Simulation summary

* CuBi3O6 (space group P2/m): DFT-PBEsol volume 14.3 Å³/atom
* hexagonal N2 Si1 Ti4 Zr1 (space group P-6m2, No. 187): PET-OMat-S (machine-learned potential) volume 13.8 Å³/atom
* triclinic Br4 S1 W1 (space group P-1, No. 2), under an applied pressure of 1 GPa: HSE06+D3 volume 28.8 Å³/atom; vs experimental value: Br4 S1 W1 (P21/c) at ambient pressure: volume 29.21 Å³/atom (diffraction)
* C6H4BrNO2 (space group P-1), at 1.5 GPa: rVV10 volume 10.4 Å³/atom; vs experimental value: C6H4BrNO2 (P-1) at ambient pressure: volume 11.70 Å³/atom (100 K, diffraction)